Simulation summary

[hybrid DFT (HSE06)] ScBiAl2O6 (R3): calculated direct band gap = 4.337 eV
[LAK] Al2Sc5P7 (No. 12), under biaxial strain of -2% in the (010) plane: electronic density of states near the Fermi level (within about 0.4 eV) = 0.088 states/eV per atom
[DFT-LDA] Mg3SeTe2 (No. 119): lowest ω_opt(Γ) (< 0 if imaginary) = 45.85 cm^-1
[DFT (PBEsol)] Al4Ba (No. 139), under biaxial strain of +4.5% in the (001) plane: electronic density of states near the Fermi level (within about 0.2 eV) = 0.351 states/eV per atom, strain energy Es = 22.77 meV per atom, mean in-plane normal stress in the tension-positive convention = 3.089 GPa
[DFT (r2SCAN)] ScCuCr2S4 (P4/mmm): E_f = -0.76 eV per atom
[DFT (PBE)] GaN, under biaxial strain of +3% in the (0001) plane, other dimensions fixed: average nearest-neighbor distance = 1.996 Å, minimum first-shell distance around Ga = 1.996 Å, longest Ga bond length in the first coordination shell = 2.014 Å
[PET-OMAD-S (machine-learned potential)] Sn4AuPd6Ag (No. 12), under biaxial strain of -2% in the (001) plane: strain energy Es = 2.842 meV per atom, mean in-plane normal stress in the tension-positive convention = -1.279 GPa
[WC] GeTi2O6 (No. 5) (remark: doubtful): harmonic mean of the directional hole effective masses = 2.748 mₑ
[DFT-LDA] GeBi2Se2Te2 (No. 119): cell length a = 5.929 Å, c = 11.24 Å, density = 7.597 g cm⁻³, average nearest-neighbor distance = 2.853 Å
[rSCAN] SnHgLu (No. 216): electronic density of states near the Fermi level (within about 0.2 eV) = 0.593 states/eV per atom, avg. Fermi velocity vF = 6.222 10⁵ m/s
[MACE-MPA-0 (machine-learned potential)] Al2GaBAs4 (No. 25): Debye temperature from elastic constants = 341.0 K
[PET-OMAD-S (machine-learned potential)] ordered Al0.25Ga0.75Sb (No. 8): V/N = 28.7 Å³/atom
[RPBE] Be2Li2CS (No. 99): calculated direct band gap = 2.102 eV
[GFN1-xTB (tight binding)] Ga2CdO4 (No. 160): V/N = 13.4 Å³/atom
[DFT (PBEsol)] KLaO2 (No. 194): V/N = 21.7 Å³/atom [experimental value: KLaO2 (R-3m): volume = 18.49 Å³/atom (diffraction)]
[DFT (PBEsol)] ZrTi3N4 (R-3m), +1.6% biaxial strain in the (0001) plane: V/N = 10.1 Å³/atom
[DFT (PBE)] GeSc2S4 (No. 119): density = 3.312 g cm⁻³, average nearest-neighbor distance = 2.560 Å, cell length a = 5.266 Å, c = 10.51 Å, average of the 6 shortest interatomic distances from the Sc site = 2.605 Å
[DFT (PBE)] SrPbTi2O6 (I-42m), +1% uniaxial strain along [001]: ⟨ε⊥⟩ = -0.312 %
[SevenNet-l3i5 (machine-learned potential)] Co2PtPdO4 (No. 12), under biaxial strain of -2% in the (010) plane: strain energy Es = 9.588 meV per atom, mean in-plane normal stress in the tension-positive convention = -7.262 GPa
[DFT-LDA] ordered InSb0.75P0.25 (No. 215): E_f = -0.08 eV per atom
[SevenNet-l3i5 (machine-learned potential)] Zr6CAs5 (No. 12) (remark: without LO-TO splitting): highest-frequency Γ mode without LO–TO splitting = 524 cm^-1
[CHGNet 0.3.0+D3(BJ) (machine-learned potential)] antiperovskite Ca3SnO (Pm-3m), +1.5% uniaxial strain along [001]: lowest ω_opt(Γ) (< 0 if imaginary) = -138.6 cm^-1
[PET-OMAD-S+D3(BJ) (machine-learned potential)] Al2In5SbAs6 (No. 44): V/N = 26.6 Å³/atom
[SevenNet-l3i5+D3(BJ) (machine-learned potential)] Pb2HfZrO6 (R3m), +1.2% biaxial strain in the (11-20) plane: V/N = 14.9 Å³/atom